{"compound": "La6SbTe3S2", "space_group": "C2/m", "system": "(010) surface, 6.5 Å film", "method": "GGA-PBEsol", "WF [eV]": 2.49}
{"compound": "LaZrCu", "space_group": "Cmcm", "method": "PET-MAD-S 1.6 (machine-learned potential)", "remark": "without LO-TO splitting", "top zone-centre optical mode [1/cm]": 179}
{"compound": "Nb3V8Al", "space_group": "P3m1", "system": "Ta_V center (site 2 of 4), 1 in 24", "method": "r²SCAN", "density of states within about 0.4 eV of the Fermi energy [states/eV per atom]": 1.073}
{"compound": "Pd5BiSe", "space_group": "P4/mmm", "system": "Ge substituting for Bi, 1 in 4", "method": "r²SCAN", "a-axis lattice constant [Å]": 4.183, "cell length c [Å]": 6.864, "doped-site bond distance d_avg, averaged over the 12 nearest neighbours [Å]": 2.807, "change in cell volume per atom [%]": -2.024}
{"compound": "Sn3Ge5Se3Te5", "space_group": "Pm", "system": "Sb_Sn center (site 3 of 3), 1 in 6", "method": "HSE", "calculated HOMO-LUMO gap [eV]": 0.000}
{"compound": "high-temperature hexagonal barium aluminum oxide", "system": "As_O center (5-fold site), 1 in 24", "method": "r2SCAN+D3(BJ)-ATM", "ΔE_sub [eV]": 7.45}
{"compound": "Ru4RhPt3", "space_group": "P4mm", "method": "GGA-PBEsol", "lowest zone-center optical phonon frequency (negative if imaginary) [1/cm]": 60.33}
{"compound": "Mg4Pd2Sn5", "space_group": "P2/m", "system": "neutral V_Mg center (next to 4 Pd), 33-atom cell", "method": "AM05", "density of states within about 0.4 eV of the Fermi energy [states/eV per atom]": 0.393}
{"compound": "Sr2ZrSnO6 (010)", "space_group": "P2_1/c", "system": "5.8 Å film", "method": "HSE", "calculated smallest valence-to-conduction band gap at the same k-point [eV]": 4.316}
{"compound": "MgZnGa4O8", "space_group": "R3m", "system": "neutral Zn_Mg center, 56-atom cell", "method": "GW (G₀W₀@HSE06)", "calculated widest gap in the density of states around E_F [eV]": 4.726, "calculated HOMO-LUMO gap [eV]": 4.726, "expt.": "undoped MgZnGa4O8 (alloy, Fd-3m): band gap = 4.75 eV (optical absorption)"}
{"compound": "Sc8Hf2Zr", "space_group": "P-1", "method": "HSE", "remark": "doubtful: it includes the strain energy of another functional's geometry", "formation energy from the elements [eV atom⁻¹]": 0.07}
{"compound": "MgPb2SSe2 (010)", "space_group": "Imm2", "system": "8.8 Å film", "method": "rSCAN", "remark": "doubtful: it includes the strain energy of another functional's geometry", "surface energy σ [J/m²]": 0.27}
{"compound": "InGa6As3Sb4", "space_group": "Imm2", "system": "neutral V_Ga center (site 4 of 6), 28-atom cell, from the pure elements", "method": "PET-OMAD-S (machine-learned potential)", "energy of formation [eV]": 3.02}
{"compound": "TiTa5", "space_group": "P2_1/m", "system": "Hf_Ti center, 1 in 4", "method": "r²SCAN", "a-axis lattice constant [Å]": 5.752, "cell length b [Å]": 4.667, "cell length c [Å]": 8.563, "doped-site bond distance d_avg, averaged over the 8 nearest neighbours [Å]": 2.928, "change in cell volume per atom [%]": 1.052}
{"compound": "NbWMoS6", "space_group": "P3m1", "method": "HSE06+D3(BJ)", "density of states within about 0.4 eV of the Fermi energy [states/eV per atom]": 0.209}
{"compound": "scandium sesquiselenide (Sc2Se3)", "space_group": "Fddd", "system": "(001) face, 22.8 Å film", "method": "r²SCAN", "conduction band minimum below the vacuum level [eV]": 4.32}